First-principles data

Crystal	Space group	Theory	Mean atomic volume [Å^3/atom]	measured
NiCu4Al	P-6	r2SCAN	11.6	-
Y3Cu3P4	R-3m	r2SCAN	18.0	-
SrTh5Sb3	I4/mmm	r2SCAN+rVV10	31.2	-
Fe40 Ti1 Zn7	#8	r2SCAN	12.1	-
Au1 Ga1 Pd2	#127	r2SCAN	15.4	-
Ba7 Sb2 Te4	#1	r2SCAN+rVV10	42.9	-
O6 Rb1 W2	#65	HSE06	14.8	-
K1 O3 Rb1 Sn2	#166	r2SCAN+rVV10	21.8	-
β-B2O3	Cmc21	PBE0	7.4	B2O3 (P3121): volume 9.05 Å³/atom (diffraction)
Br2 Cl4 K2 Pb1 Sn1	#11	r2SCAN+rVV10	29.0	-
K1 P2 Rh2	#139	r2SCAN	20.0	volume 19.59 Å³/atom (diffraction)
KSbTe	P21/m	r2SCAN+rVV10	37.9	-
As1 Cu1 S2 Sc2	#160	r2SCAN+rVV10	18.8	-
In3 O2 Y7	#65	r2SCAN	22.8	-
Ca3 Lu8 O16 Sr1	#31	r2SCAN	13.3	-
L10 FePd	-	r2SCAN	13.7	-
Ge1 O4 Pb1	#60	r2SCAN	11.5	-
Bi4 K3 Se2 Y5	#166	r2SCAN+rVV10	36.0	-
In1 Ru2 Y3	#63	rev-vdW-DF2	21.4	-
Ca2 Cu1 O3	#71	HSE06	12.5	volume 12.56 Å³/atom (diffraction)
B2 Ru5 Ti3	#127	r2SCAN	12.7	-
Al3 Pt5	#65	r2SCAN	14.6	-
La2AlO3N	I4mm	r2SCAN	13.0	-
N10 Sc8 W1	#12	r2SCAN	11.6	-
Mo1 O3 Sc1	#62	r2SCAN	11.1	-
Ba1 Cu1 La1 S5 Th1	#69	r2SCAN	23.4	-
Bi2 Ir1	#157	r2SCAN	26.5	-
Ca1 F6 Sn1	#148	r2SCAN	17.2	-
Al1 Ir1 Y1	#62	revTPSS	18.8	-
Gd2 H2 Rb1 S2	#166	r2SCAN	21.1	-
Cd6 Ge1 Mg11 Se30 Zn12	#1	HSEsol	24.9	-
Cr1 Ir1 O6 W1	#102	r2SCAN+U	10.7	-